Q: What does PBE give for tetragonal hafnium zirconium titanium oxide Hf2ZrTiO8 (P-4m2) (at a pressure of 3 GPa)?
A: The average volume per atom is 10.8 Å³ per atom.

Q: What does PBE+D3 give for cubic ordered In0.75Ga0.25As (P-43m)?
A: The average volume per atom is 27.4 Å³ per atom.

Task: estimate the MACE-MPA-0 (machine-learned potential) result for tetragonal Cu4SnSiO8 (I-4).
Answer: average volume per atom 12.5 Å³ per atom

Task: estimate the PBEsol result for TaN (P-62m) (-2% biaxial strain in the (0001) plane).
Answer: average volume per atom 10.9 Å³ per atom
As measured, unstrained TaN (P-62m) has a volume of 11.34 Å³/atom (diffraction).

Q: What does SCAN give for L12 HfAl3?
A: The average volume per atom is 16.6 Å³ per atom.

Q: What does PBE give for InAl2GaO6 (R3)?
A: The average volume per atom is 10.1 Å³ per atom.

Task: estimate the r2SCAN result for orthorhombic intermetallic CuZr (Cmcm) (biaxially strained by +1.5% in the (100) plane).
Answer: average volume per atom 17.6 Å³ per atom

Task: estimate the LDA result for rhombohedral In4C2Ge (R3m) (at a pressure of 4 GPa).
Answer: average volume per atom 18.4 Å³ per atom

Task: estimate the MACE-MPA-0 (machine-learned potential) result for TaW2N3 (R32) (+2% biaxial strain in the (0001) plane).
Answer: average volume per atom 10.4 Å³ per atom

Q: What does PBE give for trigonal intermetallic ScNi6Bi2 (P3m1)?
A: The average volume per atom is 14.9 Å³ per atom.

Q: What does PBE give for Ag2ZnSiSe4 (P1)?
A: The average volume per atom is 25.0 Å³ per atom.

Q: What does PET-OMAD-S (machine-learned potential) give for orthorhombic intermetallic NiAuSn8 (C222)?
A: The average volume per atom is 23.5 Å³ per atom.

Q: What does PBE give for tetragonal rubidium yttrium chromium oxide RbYCr2O6 (P4/mmm) (uniaxial [100] strain of -1.2%)?
A: The average volume per atom is 11.2 Å³ per atom.

Task: estimate the LDA result for monoclinic iron nickel sulfide FeNiS4 (P2/m).
Answer: average volume per atom 13.5 Å³ per atom

Task: estimate the PBE+D3(BJ) result for 1T-HfS2.
Answer: average volume per atom 21.5 Å³ per atom

Q: What does SevenNet-l3i5 (machine-learned potential) give for trigonal Na4PNF2 (P3m1) (at a pressure of 6 GPa)?
A: The average volume per atom is 14.2 Å³ per atom.

Task: estimate the r2SCAN result for 3C-SiC.
Answer: average volume per atom 10.3 Å³ per atom
As measured, it has a volume of 10.35 Å³/atom (diffraction).

Task: estimate the PBE result for monoclinic palladium nickel germanide PdNiGe2 (P2_1/c).
Answer: average volume per atom 15.3 Å³ per atom

Q: What does PBE give for monoclinic Ga6AlP2As5 (Cm) (uniaxial [100] strain of +1%)?
A: The average volume per atom is 22.9 Å³ per atom.

Task: estimate the PBEsol result for calcite-type InBO3 (R-3c).
Answer: average volume per atom 10.5 Å³ per atom
When it is measured, the volume is 10.36 Å³/atom (296 K, diffraction).

Task: estimate the PBEsol result for trigonal SnSi5C6 (P3m1) (at a pressure of 4.5 GPa).
Answer: average volume per atom 11.0 Å³ per atom

Task: estimate the PBEsol result for CdSnSb2 (I-42d) (-0.75% biaxial strain in the (001) plane).
Answer: average volume per atom 33.7 Å³ per atom

Task: estimate the SevenNet-0 (machine-learned potential) result for MgCuPCl (Pmm2) (+0.75% uniaxial strain along [100]).
Answer: average volume per atom 21.2 Å³ per atom

Task: estimate the PET-OMat-S (machine-learned potential) result for monoclinic intermetallic NiCu5 (C2/m).
Answer: average volume per atom 11.6 Å³ per atom

Task: estimate the PW91 result for rock-salt ScN.
Answer: average volume per atom 11.4 Å³ per atom
In the lab, it shows a volume of 10.94 Å³/atom (diffraction).

Q: What does EAM (force field) give for tetragonal intermetallic Ti3Ta2Al11 (P4mm) (uniaxial [100] strain of +1.2%)?
A: The average volume per atom is 16.9 Å³ per atom.

Q: What does PBEsol give for AgSbSe2 (P4/mmm) (+1.5% uniaxial strain along [110])?
A: The average volume per atom is 22.8 Å³ per atom.

Q: What does EAM (force field) give for Co2PdPtNi2 (P3m1) (-0.8% uniaxial strain along [0001])?
A: The average volume per atom is 12.3 Å³ per atom.

Q: What does PBEsol give for C40 CrSi2 (P6_222)?
A: The average volume per atom is 11.6 Å³ per atom.
As measured, it has a volume of 12.02 Å³/atom (diffraction).

Task: estimate the PBE result for IrPt7Si8 (Pm) (-1.5% biaxial strain in the (100) plane).
Answer: average volume per atom 15.0 Å³ per atom

Q: What does PBE give for rhombohedral Hf5CN4 (R-3m)?
A: The average volume per atom is 11.8 Å³ per atom.

Task: estimate the PET-MAD-S 1.6 (machine-learned potential) result for orthorhombic ordered Si0.5Sn0.5 (Fmmm).
Answer: average volume per atom 28.6 Å³ per atom